Calculated properties

GaAl5PAs5 (P3m1), (0001) in-plane biaxial strain of -2.4%
functional: DFT (r2SCAN)
volume: 21.6 Å³/atom

W5NbAl2 (P-4m2)
functional: DFT-PBEsol
volume: 15.4 Å³/atom

In2ZnSnN4 (Pm)
functional: SCAN+rVV10
volume: 14.5 Å³/atom

NaMnSb (P4/nmm), uniaxial strain ε = -0.5% along [100]
functional: DFT-PBEsol
volume: 24.6 Å³/atom

Sb2Se2Te (R3m)
functional: r2SCAN+rVV10
volume: 28.9 Å³/atom
measured: volume 28.79 Å³/atom (diffraction)

HfTi2Mg (P4/mmm)
functional: hybrid DFT (HSE06)
volume: 19.0 Å³/atom

CsRb2KS2 (P-4m2)
functional: DFT-PBEsol
volume: 38.0 Å³/atom

Hf3AgCu2 (P4/mmm)
functional: DFT-PBEsol
volume: 17.2 Å³/atom

NbCo2Cu (Immm)
functional: PET-OMat-S (machine-learned potential)
volume: 12.6 Å³/atom

Al2In2P3Sb (Pmm2)
functional: hybrid DFT (HSE06)
volume: 24.9 Å³/atom

Ca2Rh3As (R-3m)
functional: r2SCAN+rVV10
volume: 17.3 Å³/atom

WIr4Al3 (P4/mmm)
functional: hybrid DFT (HSE06)
volume: 13.6 Å³/atom